Computed values

DFT (r2SCAN) gives the orthorhombic Y$_{3}$Si(010) surface (Pnma, no. 62) a surface energy γ of 1.2 J m⁻².
DFT (r2SCAN) gives monoclinic NaLiV$_{2}$O$_{6}$ (C2/c, no. 15) an elastic shear modulus of 22 GPa and a Young's modulus (Y) of 57 GPa.
DFT (r2SCAN) gives the orthorhombic Th$_{3}$GeSi(221) surface (Cmmm, no. 65) a vacuum work function of 3.3 eV.
DFT (r2SCAN) gives the L12 Ni$_{3}$Pt(211) surface a vacuum work function of 4.7 eV.
r2SCAN+rVV10 gives orthorhombic Hg$_{2}$CdS$_{3}$ (Cmc2$_{1}$, no. 36) a calculated smallest direct band-gap energy E$_{g}$,dir of 0.41 eV.
DFT (r2SCAN) predicts that CaNi4In6 (P-6m2) has an atomic volume of 19 Å³ per atom.
DFT (r2SCAN) gives orthorhombic VPt$_{4}$ (Cmmm, no. 65) a ΔH$_{f}$ of -0.4 eV atom⁻¹.
DFT (r2SCAN) predicts that monoclinic KTlSe$_{3}$ (P2$_{1}$/c, no. 14) has an atomic volume of 33 Å³ per atom.
r2SCAN+rVV10 gives pyrite-type MgTe$_{2}$ an atomic volume of 29 Å³ per atom. Experiment gives it a volume of 28.89 Å³/atom (diffraction).
DFT (r2SCAN) gives the tetragonal Mn$_{5}$B$_{3}$(213) surface (I4/mcm, no. 140) a surface energy γ of 2.5 J m⁻².
DFT (r2SCAN) gives Ca2PF (Pmmn) an elastic shear modulus of 35 GPa and a Young's modulus (Y) of 87 GPa.
AFQMC on cohesion (against r2SCAN) gives rhombohedral BaAl$_{2}$Sb$_{2}$O$_{7}$ (R32, no. 155) a change in cohesive energy on going from DFT to auxiliary-field QMC of -0.02 eV atom⁻¹.
DFT (r2SCAN) predicts that orthorhombic Ca$_{3}$Zn$_{2}$Ge$_{3}$ (Cmcm, no. 63) has a mass per unit volume of 4.34 g/cc, a signed distance to the hull of all other phases (positive above) of 77 meV/atom, a cohesive energy of 3.19 eV atom⁻¹ and a density of states at the Fermi level of 0.25 per eV per atom.
DFT (r2SCAN) gives the monoclinic Ba$_{3}$PdIn$_{2}$(010) surface (C2/c, no. 15) a surface energy γ of 0.3 J m⁻².
hybrid DFT (HSE06) predicts that Sr3Al3N5 (P-1) has a calculated smallest direct band-gap energy E$_{g}$,dir of 3.55 eV and a calculated band gap in the presence of spin-orbit coupling of 3.34 eV.
OFR2 gives Fe3Co5 (Cmmm) a mass per unit volume of 8.74 g/cc and a density of states at the Fermi level of 0.76 per eV per atom.